Computed values

When Mo substituting for Ta in TaFeSi in Pnma (1 in 8) is calculated with DFT (r2SCAN), the substitution energy E_sub is 0.64 eV.

When tetragonal Ag₂Pd₉Nb in P4/mmm is calculated with DFT (r2SCAN), the average DOS within approximately ±0.4 eV of the Fermi level is 0.758 states/eV per atom.

When cubic Y₄Sb₃Bi in Pm3̄m is calculated with DFT (r2SCAN), the a-axis length is 6.236 Å.

When Au substituting for Pd in PdNb2S4Se2 in C2/m (1 in 5) is calculated with rev-vdW-DF2, the average DOS within approximately ±0.4 eV of the Fermi level is 0.195 states/eV per atom.

When monoclinic Ta₃NbC₂ in C2/m is calculated with PET-OMAD-S (machine-learned potential), the formation energy per atom is -0.63 eV atom⁻¹.

We ran MACE-MPA-0 (machine-learned potential) on monoclinic SbS₂ in C2/m (remark: doubtful: it includes the strain energy of another functional's geometry) and found that its formation energy per atom is -0.17 eV atom⁻¹.

We ran MACE-MPA-0 (machine-learned potential) on orthorhombic Mn₅Cr in Amm2 and found that its Γ-point frequency of the computational cell's topmost phonon branch is 194.1 cm^-1.

When orthorhombic IrTiGe in Pnma is calculated with DFT (r2SCAN), the a-axis length is 6.295 Å, the lattice parameter b is 3.943 Å and the length of lattice vector c is 7.362 Å. In experiments on it, a = 6.267, b = 3.944, c = 7.362 Å (polycrystal, 295 K, powder XRD, on the paper's own axes).

We ran DFT-PBEsol on the point defect Se_S in cubic PtPS in P2₁3 (1 in 16) and found that its substitution energy E_sub is 0.32 eV.

When a tetragonal ZnAgSc₄(1 1 0) slab in P4/mmm (6.9 Å film) is calculated with HSEsol (remark: doubtful: it includes the strain energy of another functional's geometry), the surface formation energy is 1.22 J m⁻².

When monoclinic AuBa₄PTeS in Pm is calculated with PET-OMAD-S (machine-learned potential), the incompressibility is 33 GPa.

We ran SevenNet-l3i5 (machine-learned potential) on orthorhombic Al₈RhRu₃ in Immm and found that its shear modulus (VRH average) is 32.94 GPa, its isotropic Young's modulus in the Voigt–Reuss–Hill (VRH) scheme is 91.79 GPa, its Γ-point frequency of the computational cell's topmost phonon branch is 429.4 cm^-1, its Hill-averaged Poisson ratio is 0.393, its longitudinal wave velocity of the polycrystalline aggregate is 5.542 km/s and its v_t (polycrystal) is 2.325 km/s.

We ran DFT-PBEsol on the point defect V_Te⁰ in tetragonal Rb₃FrTe₂ in P4̄m2 (24-atom cell, from the pure elements) and found that its E_f is 3.36 eV.

When an ultrathin sheet of monoclinic Pd₃PtSe₈ in C2/m (1 layer) is calculated with DFT (LDA), the valence band maximum below the vacuum level is 5.82 eV.

When the point defect Naᵢ⁰ in tetragonal ZnNaSb in P4/nmm (under -1.5% of biaxial strain in the (001) plane, 24-atom cell, from the pure elements) is calculated with DFT-PBEsol, the E_f is 1.08 eV.

We ran PBEsol+DMFT on monoclinic MnAsSe₄ in C2/m and found that its theoretical electronic band gap is 0.00 eV.

We ran optB86b-vdW on a monoclinic In₂Cu₂Sb(1 0 0) slab in C2/m (17.2 Å film) and found that its theoretical electronic band gap is 0.00 eV.

When an orthorhombic InPt₆Mg₅(0 0 1) slab in Immm (6.3 Å film) is calculated with DFT (LDA), the average DOS within approximately ±0.2 eV of the Fermi level is 0.374 states/eV per atom.

When Pd substituting for Rh in RhNi3Al4 in P4/mmm (1 in 4) is calculated with hybrid DFT (HSE06), the average DOS within approximately ±0.4 eV of the Fermi level is 0.303 states/eV per atom.

When an ultrathin sheet of monoclinic ScSb₅Se₆Te₃ in Cm (1 layer) is calculated with HSE06+D3 (remark: doubtful), the valence band maximum below the vacuum level is 5.01 eV.

We ran optB88-vdW on the (10-10) surface of LiYCu2P2 in P-3m1 (13.6 Å film) (remark: doubtful: it includes the strain energy of another functional's geometry) and found that its surface formation energy is 1.74 J m⁻².

We ran DFT-PBEsol on monoclinic BiSbGa₂O₆ in Cm and found that its average high-frequency dielectric constant is 5.475 and its n_avg (long-wavelength limit, mean over directions) is 2.340.

We ran r2SCAN+rVV10 on the (110) surface of WPt5Zn4 in P4/mmm (3.9 Å film) and found that its WF is 4.94 eV.

When Ti substituting for As in BaZrAs2O8 in P-3 (1 in 6) is calculated with hybrid DFT (HSE06) (remark: doubtful: it includes the strain energy of another functional's geometry), the substitution energy E_sub is -2.68 eV.